Formula; Space group; Case; expt.; Theory; Remark; Result
Al5AsSb4; I-4; Bi substituting for Sb, 1 in 16; -; r2SCAN; -; "calculated largest energy gap near the Fermi level 1.480 eV; calculated gap between the highest occupied and lowest unoccupied levels 1.480 eV"
CdCu2GeSe4; Pc; neutral Ge-on-Cd antisite defect, cell size N_atoms = 32; undoped CdCu2GeSe4 (stannite, I-42m): band gap = 1.29 eV (300 K, indirect); HSE06; -; "calculated largest energy gap near the Fermi level 0.968 eV; calculated gap between the highest occupied and lowest unoccupied levels 0.968 eV"
HfSSe3Sn; -; neutral Se vacancy defect (site 2 of 3) in a sheet, cell size N_atoms = 24; -; r2SCAN; -; "calculated largest energy gap near the Fermi level 1.038 eV; calculated gap between the highest occupied and lowest unoccupied levels 1.038 eV"
Ga3AlSe3S; P3m1; Te substituting for Se (site 6 of 6), 1 in 18; -; GW (G0W0@PBE); -; "calculated largest energy gap near the Fermi level 1.865 eV; calculated gap between the highest occupied and lowest unoccupied levels 1.865 eV"
zircon-type O4VY; -; substitutional Ir impurity at the vanadium site, 1 out of 6; undoped O4VY (zircon, I41/amd): band gap = 3.8 eV (single crystal, optical absorption and reflectance); DSH+SOC; -; "calculated largest energy gap near the Fermi level 3.890 eV; calculated gap between the highest occupied and lowest unoccupied levels 3.890 eV"
Ba4Bi2S; C2/m; -; -; GW (G0W0@r2SCAN); -; "calculated largest energy gap near the Fermi level 0.808 eV; calculated gap between the highest occupied and lowest unoccupied levels 0.808 eV"
CaAgF4; C2/c; neutral Ag vacancy, 24-atom cell; -; PBEsol; -; "calculated largest energy gap near the Fermi level 4.095 eV; calculated gap between the highest occupied and lowest unoccupied levels 0.000 eV"
Hg3STe2; Cm; neutral S vacancy defect, cell size N_atoms = 36; -; TASK; -; "calculated largest energy gap near the Fermi level 0.731 eV; calculated gap between the highest occupied and lowest unoccupied levels 0.731 eV"
Al6InN8Y; Pm; -; -; CAM-B3LYP; -; "calculated largest energy gap near the Fermi level 6.437 eV; calculated gap between the highest occupied and lowest unoccupied levels 6.437 eV"
MgPb2S2Se; P3m1; neutral Pb vacancy defect (next to 3 S and 3 Se), cell size N_atoms = 24; -; HSE06; -; "calculated largest energy gap near the Fermi level 1.075 eV; calculated gap between the highest occupied and lowest unoccupied levels 0.568 eV"
chalcopyrite As2MgSi; -; -; band gap = 1.83 eV; ωB97X; -; "calculated largest energy gap near the Fermi level 6.132 eV; calculated gap between the highest occupied and lowest unoccupied levels 6.132 eV"
Ge2N8Si3Sn; R-3m; substitutional P impurity at the N site (next to 1 Ge and 3 Si), 1 out of 16; -; GW (G0W0@HSE06); -; "calculated largest energy gap near the Fermi level 2.264 eV; calculated gap between the highest occupied and lowest unoccupied levels 2.264 eV"
In3N8Sc3Y2; C2/m; substitutional P impurity at the N site (site 3 of 5), 1 out of 16; -; r2SCAN; -; "calculated largest energy gap near the Fermi level 1.199 eV; calculated gap between the highest occupied and lowest unoccupied levels 1.199 eV"
ferroelectric alpha-K2ZnBr4; P21; -; -; HSE06; -; "calculated largest energy gap near the Fermi level 5.054 eV; calculated gap between the highest occupied and lowest unoccupied levels 5.054 eV"
epsilon-FeSi; P213; -; band gap = 0.07 eV (cubic B20, single crystal, 10 K, infrared reflectivity with Kramers-Kronig analysis); HSEsol; -; "calculated largest energy gap near the Fermi level 1.429 eV; calculated gap between the highest occupied and lowest unoccupied levels 1.429 eV"
ordered GaSe0.375S0.625; P1; -; -; r2SCANh; -; "calculated largest energy gap near the Fermi level 2.243 eV; calculated gap between the highest occupied and lowest unoccupied levels 2.243 eV"
β′-MoO3; -; -; MoO3 (orthorhombic alpha-MoO3, Pnma): band gap = 3.2 eV; PBEsol; -; "calculated largest energy gap near the Fermi level 1.346 eV; calculated gap between the highest occupied and lowest unoccupied levels 1.346 eV"
As2Ba4ClI; P2/m; neutral Cl vacancy defect, cell size N_atoms = 32; -; LDA; doubtful: a missing or small moment may come from starting with too little spin, or none; "calculated largest energy gap near the Fermi level 1.171 eV; calculated gap between the highest occupied and lowest unoccupied levels 0.000 eV"
alpha-cristobalite GeO2; P4_12_12; substitutional Ag impurity at the Ge site, 1 out of 8; undoped GeO2 (rutile, P42/mnm): band gap = 4.6 eV (single crystal, spectroscopic ellipsometry); DD-PBE0; doubtful; calculated largest energy gap near the Fermi level 2.329 eV
AsFO; Pna2_1; -; -; B3PW91; -; "calculated largest energy gap near the Fermi level 5.819 eV; calculated gap between the highest occupied and lowest unoccupied levels 5.819 eV"
Ga2AlNP2; Cm; -; -; HSE06; -; "calculated largest energy gap near the Fermi level 0.752 eV; calculated gap between the highest occupied and lowest unoccupied levels 0.752 eV"
O6ScY3; R-3; -; -; HISS; -; "calculated largest energy gap near the Fermi level 7.072 eV; calculated gap between the highest occupied and lowest unoccupied levels 7.072 eV"
wolframite-type InO4Ta; -; substitutional Pd impurity at the Ta site, 1 out of 4; -; HSE06; -; "calculated largest energy gap near the Fermi level 1.863 eV; calculated gap between the highest occupied and lowest unoccupied levels 0.830 eV; net spin magnetization integrated over the cell 1 Bohr magnetons; maximum spin magnetic moment on a single atom 0.336 Bohr magnetons"
USb2O6; C2/m; -; -; HSE06+D3(BJ); -; "calculated largest energy gap near the Fermi level 2.606 eV; calculated gap between the highest occupied and lowest unoccupied levels 2.606 eV"